DFT results

## rutile stannic oxide (space group P4_2/mnm, #136), under biaxial strain of +1.6% in the (001) plane, other dimensions fixed
r²SCAN results
CBM effective mass: 0.20 m₀
measured: unstrained SnO2 (P42/mnm): electron mass = 0.3 m_e (density-of-states)

## ZrPt3S4Se4 (space group P2/m, #10)
r²SCAN results
remark: doubtful: it includes the strain energy of another functional's geometry
E_form: -0.7 eV/atom

## PtMn3 (space group Pm-3m, #221)
PBE results
remark: not the ground state
mass per unit volume: 12.37 g cm⁻³
mean nearest-neighbor separation: 2.575 Å
lattice parameter a: 3.642 Å
⟨d⟩ from the Mn site to its 12 NNs: 2.575 Å
measured: a = 3.836 Å (L1_2)

## ordered Ga0.75Al0.25P0.75As0.25 (space group Cm, #8), (001) biaxial strain, ε = -1.5%
PBE+D3(BJ) results
hole effective mass m_h* harmonically averaged over directions: 0.217 m₀

## Mg3Au (space group P6_3/mmc, #194)
PBE results
remark: doubtful
average DOS within approximately ±0.2 eV of the Fermi level: 0.311 states/eV per atom

## BaHgGeSe4 (space group Ama2)
PBE results
mean atomic volume: 32 Å³/atom
measured: volume = 29.65 Å³/atom (153 K, diffraction)

## BaAl2ZrO6 (space group R32)
PBEsol results
calculated direct gap E_g,dir: 3.095 eV

## GaPN2O (space group Cm, #8), (001) biaxial strain, ε = -1.5%
PBEsol results
mean atomic volume: 12 Å³/atom

## SnGeO4 (space group I-4m2), +1.2% uniaxial strain along [001]
PBE results
mean ε_trans: -0.409 %

## Ca2TiSnO6 (space group R3m, #160)
PBEsol results
calculated direct gap E_g,dir: 3.145 eV

## ordered PdGe0.25Si0.75 (space group R3, #146)
PBEsol results
remark: doubtful: it includes the strain energy of another functional's geometry
E_form: -0.4 eV/atom

## CuAu-type NiPt
r²SCAN results
total magnetic moment per atom: 0.6 μ_B/atom
measured: NiPt (disordered, Fm-3m): saturation moment per atom = 0.25 μB (disordered, vibrating sample magnetometer)

## hcp cobalt
PBEsol results
remark: doubtful
average Fermi velocity: 3.463 10⁵ m/s

## Li4Au2GePb (space group R3m, #160)
PBE results
mean atomic volume: 17 Å³/atom

## cubic perovskite BTO
r²SCAN results
Voigt–Reuss–Hill shear modulus: 118.9 GPa
Young's modulus E in the Hill approximation: 292.5 GPa
elastic stiffness c11: 314.9 GPa
elastic stiffness c12: 113.8 GPa
elastic stiffness c44: 132.9 GPa
measured: Young's modulus = 120 GPa (cubic, ceramic, above Tc), C11 = 214 GPa (cubic), C12 = 140 GPa (cubic), C44 = 108 GPa (cubic, single crystal, paraelectric phase); BaTiO3 (tetragonal, P4mm): shear modulus = 67 GPa (polycrystal, 293 K, isotropic average from single-crystal data)

## V (space group Im-3m)
PBE results
incompressibility: 180 GPa
measured: bulk modulus = 161.9 GPa (isothermal)

## AuMnAs (space group P4/nmm), on the lattice of CuMnAs
r2SCAN+rVV10 results
total magnetic moment per atom: 0.0 μ_B/atom

## AlBi2FeO6 (space group R3, #146)
PBE results
mean atomic volume: 12 Å³/atom

## LuNaH2F2 (space group R3m)
PBE+D3(BJ) results
remark: doubtful
hole effective mass m_h* harmonically averaged over directions: 4.445 m₀

## α-quartz silicon dioxide (space group P3_221, #154)
PBEsol results
mean atomic volume: 12 Å³/atom
measured: volume = 12.58 Å³/atom (diffraction)

## LuIn3 (space group Pm-3m, #221)
PBE results
ν_VRH: 0.307
longitudinal acoustic velocity (polycrystalline average): 3.148 km/s
polycrystalline shear wave velocity: 1.661 km/s
elastic Debye temperature θ_D: 190.1 K
measured: Debye temperature = 151 K (AuCu3 type, single crystal, Bloch-Grüneisen fit to resistivity)

## TiCo (space group P-6m2, #187)
SevenNet-l3i5 (machine-learned potential) results
remark: doubtful: it relaxed to a cell whose proportions differ from the given one's by over 8%
E_form: -0.3 eV/atom
measured: TiCo (Pm-3m): formation enthalpy = -0.428 eV/atom (298 K, direct synthesis calorimetry)

## ScInAl2As4 (space group P4/mmm, #123)
PET-OMAD-S (machine-learned potential) results
E_form: -0.4 eV/atom

## Hf2TiMoSi2 (space group P2_1/m, #11), (010) biaxial strain, ε = +2.4%
MACE-MPA-0 (machine-learned potential) results
mean atomic volume: 17 Å³/atom